## Ag1 La1 Y1 Zn1 (#216)
r2SCAN results
volume: 25.4 Å³ per atom

## Co4 Mn1 Sc1 (#216)
r2SCAN results
volume: 13.0 Å³ per atom

## C₄H₆ClN₃O₄ (#14)
r²SCAN+rVV10 results
volume: 9.6 Å³ per atom
measured: volume 10.40 Å³/atom (298 K, diffraction)

## Gd3 S4 (#220)
r2SCAN results
volume: 21.2 Å³ per atom

## O4 Pd1 Sb1 (#13)
r2SCAN results
volume: 11.5 Å³ per atom

## strontium metaphosphate (SrP₂O₆) (#4)
r2SCAN results
volume: 14.2 Å³ per atom
measured: SrP2O6 (P21/c): volume 13.76 Å³/atom (diffraction)

## manganese(III) phosphate (MnPO₄) (#2)
r²SCAN+U results
volume: 12.3 Å³ per atom

## Hf4SnAsN2 (P-6m2)
r2SCAN results
volume: 16.0 Å³ per atom